First-principles data

crystal  symmetry  case  theory  remark  theoretical energy gap [eV]  lab value
MnSnCl6  R3  +3% biaxial strain in the (0001) plane  BLYP  -  1.09  -
zinc-blende BP  F-43m  -  GW (G₀W₀@PBE)  -  1.94  band gap 2.0 eV (298 K)
Li2RhAlO4  P-3m1, No. 164  -  SCAN  -  1.89  -
Na8Ti3SnO12  C2, No. 5  at 8 GPa  HSE03  -  4.65  -
Y2ZrO5  C2/c  -  DFT-PBE  -  4.18  -
galena (lead sulfide)  -  -  GW (G₀W₀@PBE)  -  0.62  band gap 0.41 eV (bulk)
ZrSSe  P3m1, No. 156  -  optB88-vdW  -  0.59  ZrSSe (P-3m1): band gap 1.46 eV (single crystal, n-type, approximate)
InHF2  P4/mmm, No. 123  ε_biax = -2.4% in the (001) plane  GW (G₀W₀@PBE)  -  3.77  -
1T-HfSe2  P-3m1  -  PBE0@PBE  -  1.66  band gap 1.13 eV (1T octahedral layered)
InGaAl2Se6  Pm, No. 6  -  GW (G₀W₀@PBEsol)  -  1.82  -
NbMoSe2Te2  P-6m2, No. 187  -  SCAN  -  0.00  -
CuNi2O4  Fd-3m  +0.8% biaxial strain in the (001) plane  DFT-PBEsol  -  0.00  -
epsilon-iron monosilicide  P2_13, No. 198  [001] axis strained uniaxially by -2%  HSEsol  doubtful: the step to a band edge, which was taken from another method's bands, may not hold here  1.32  unstrained FeSi (cubic B20, P213): band gap 0.07 eV (single crystal, 10 K, infrared reflectivity with Kramers-Kronig analysis)
CSi5  Imm2  -  DFT-r2SCAN  -  0.00  -
alpha-tin monoxide  -  -  optB88-vdW  -  0.70  band gap 0.7 eV
ErCo4Si  P-6m2, No. 187  -  DFT-PBE  -  0.00  -
B2NP  P3m1, No. 156  at 1.5 GPa  GFN1-xTB (tight binding)  -  0.00  -
InAlN2  P3m1, No. 156  -  PBE0@PBE  -  2.68  Al0.5In0.5N (alloy, wurtzite, P63mc): optical gap 2.56 eV (film, sputtered on sapphire, degenerate n-type 10^20-10^21 cm-3, Burstein-Moss shifted)
MoZrN2  P-6m2, No. 187  -  r2SCAN+SOC  -  0.00  -
Ga2InAlAs4  P3m1, No. 156  -  PBE0  -  1.33  -
WMoS3Se  P3m1  +1.6% biaxial strain in the (0001) plane, other dimensions held  HSE06@PBE  -  0.67  -
MgPbZn2Te4  P-4m2, No. 115  -  DFT-r2SCAN  -  1.06  -
InGaAlP3  Cm, No. 8  [010] axis strained uniaxially by -0.5%  PBE0@PBE  -  2.83  -
InAlO3  P6_3/mmc, No. 194  using the InGaO3 cell parameters  DFT-PBEsol  -  1.78  -
SnSSe  Cm, No. 8  [010] axis strained uniaxially by -1%  HSE06@PBE  -  1.22  SnSSe (alloy, P-3m1): band gap 1.59 eV (nanostructure, diffuse reflectance)
h-LuFeO3  P6_3cm, No. 185  -  DFT-PBE  -  0.00  LuFeO3 (P63cm): optical gap 2.0 eV (give or take 0.1, taking the gap as direct, at an unstated temperature, by optical absorption, on a film)
ReW3Se4Te4  P3m1, No. 156  -  optB86b-vdW  -  0.00  -
LaGe2SbTe5  P3m1, No. 156  -  DFT (LDA)  -  0.60  -
SnSiC2  P63mc  -0.5% uniaxial strain along [0001]  B3LYP  -  2.55  -
Na6BiSbO8  P2  -  HSE06@PBE  -  2.92  -
NaLi3H4  Pmmm, No. 47  (100) biaxial strain, ε∥ = +1.5%, ε⊥ = 0  GW (G₀W₀@PBE)  -  5.20  -
cubic strontium titanate  -  -  DFT-HSE06  -  3.27  band gap 3.3 eV (cubic perovskite, indirect, approximate)